DFT results

Crystal & Symmetry & System & experimental value & Theory & Remark & Result \\
\hline
orthorhombic Hf$_{2}$ZrO$_{6}$ & #21 & - & - & DFT-PBE & without LO-TO splitting & maximum zone-center phonon frequency (no LO-TO splitting) 947 1/cm \\
orthorhombic MoCrN$_{2}$ & #25 & - & - & MACE-MPA-0 (machine-learned potential) & - & Hill-averaged shear modulus G$_{H}$ 163.9 GPa; E$_{Hill}$ 424.6 GPa; Poisson's ratio (Voigt–Reuss–Hill average) 0.295; longitudinal sound velocity v$_{l}$ (polycrystalline) 8.383 km/s; transverse sound velocity v$_{t}$ of the polycrystalline aggregate 4.519 km/s; Debye temperature from elastic constants 719.4 K \\
Ba2OTe & P3m1 & at 4.5 GPa & - & SevenNet-0 (machine-learned potential) & - & frequency of the lowest Γ-point optical mode (negative values denote imaginary frequencies) 26.75 1/cm \\
MgTiO3 & C2/m & - & - & mBJ & - & directional harmonic mean hole mass ⟨1/m$_{h}$*⟩⁻¹ 3.166 mₑ \\
rhombohedral InGaO$_{3}$ & #148 & - & InGaO3 (β-Ga2O3 type, C2/m): band gap 3.3 eV (approximate) & DFT-PBE & - & computed band gap E$_{g}$ 1.8 eV \\
anatase HfO$_{2}$ & - & - & HfO2 (monoclinic, P21/c): smallest direct gap 5.61 eV (powder, 300 K, diffuse reflectance) & GLLB-SC & - & computed minimum direct band gap 7.840 eV \\
VW & Cmmm & - & - & SevenNet-l3i5 (machine-learned potential) & - & mean atomic volume 15 A^3/atom \\
monoclinic Ru$_{3}$TiO$_{8}$ & #10 & -1% isotropic strain within the (001) plane & - & r2SCAN+D3(BJ) & - & DOS within ~0.4 eV of E$_{F}$ 0.549 states/eV per atom \\
rhombohedral PtCo$_{3}$Rh & #160 & - & - & LDA (VWN) & - & DOS within ~0.2 eV of E$_{F}$ 1.332 states/eV per atom; spin polarization near E$_{F}$ -27.55 %; maximum atom-resolved spin moment 1.744 μB \\
rhombohedral TiHfPb$_{2}$O$_{6}$ & #160 & - & - & SevenNet-0 (machine-learned potential) & without LO-TO splitting & maximum zone-center phonon frequency (no LO-TO splitting) 773 1/cm \\
tetragonal TiCu$_{4}$S$_{4}$ & #121 & -1.5% isotropic strain within the (001) plane & - & DFT-PBEsol & - & computed band gap E$_{g}$ 1.4 eV \\
wurtzite ZnO & #186 & +2.4% uniaxial deformation along [0001], cell otherwise fixed & - & Tersoff (force field) & - & energy relative to the unstrained structure 4.596 meV per atom; uniaxial stress (tension positive) 5.181 GPa \\
tetragonal Ru$_{2}$CaSrO$_{6}$ & #121 & - & - & vdW-DF-C09 & - & net magnetic moment μ 0.2 μB/atom \\
CuPt-ordered InP$_{0.5}$As$_{0.5}$ & - & uniaxial strain ∥ [0001]: +0.5% & - & DFT-PBE & - & computed band gap E$_{g}$ 0.0 eV \\
monoclinic ordered AlAs$_{0.875}$Sb$_{0.125}$ & #6 & -1% isotropic strain within the (001) plane & - & DFT-PBEsol & doubtful & mean high-frequency relative permittivity 9.893; long-wavelength refractive index n$_{∞}$ averaged over polarisation directions 3.145 \\
GeSi3 & P-4m2 & - & Si0.75Ge0.25 (diamond-type random alloy, Fd-3m): highest zone-centre phonon 502 cm⁻¹ (film, 300 K, Raman scattering) & SevenNet-l3i5 (machine-learned potential) & without LO-TO splitting & maximum zone-center phonon frequency (no LO-TO splitting) 441 1/cm \\
MnFe2Ni2 & I4mm & +2% uniaxial strain along [001] & - & SevenNet-l3i5 (machine-learned potential) & - & mean atomic volume 11 A^3/atom \\
monoclinic PbSiCl$_{6}$ & #5 & - & - & B3PW91 & - & computed band gap E$_{g}$ 4.9 eV \\
cubic FeSb$_{2}$ & #205 & - & FeSb2 (Pnnm): volume 20.32 Å³/atom (diffraction) & PET-OMat-S (machine-learned potential) & - & mean atomic volume 22 A^3/atom \\
orthorhombic Bi$_{2}$O$_{3}$ & #43 & +1% isotropic strain within the (010) plane & unstrained Bi2O3 (α (bismite), P21/c): density 9.37 g/cm³ (calculated from unit cell, X-ray density) & DFT-PBEsol & - & unit-cell parameter a 10.97 Å; b 16.82 Å; lattice constant c 3.589 Å; density ρ 9.345 g/cc; average nearest-neighbor distance ⟨d$_{NN}$⟩ 2.210 Å; shortest O nearest-neighbour distance 2.206 Å \\
trigonal GaSc$_{5}$N$_{6}$ & #164 & - & - & DFT-PBEsol & - & density ρ 4.830 g/cc; average nearest-neighbor distance ⟨d$_{NN}$⟩ 2.208 Å; unit-cell parameter a 3.142 Å; lattice constant c 15.23 Å; mean distance d$_{avg}$ of the 6 nearest atoms from the Ga site 2.163 Å \\
SnGe2SiO8 & C2/m & - & - & PBE+D3(BJ) & doubtful: it includes the strain energy of another functional's geometry & E$_{form}$ -1.8 eV atom⁻¹ \\
trigonal ordered HfS$_{1.5}$Se$_{0.5}$ & #156 & - & - & mBJ & - & directional harmonic mean hole mass ⟨1/m$_{h}$*⟩⁻¹ 0.406 mₑ \\
tetragonal TaLuO$_{4}$ & #115 & - & - & DFT-PBEsol & doubtful & m$_{e}$* 0.65 mₑ \\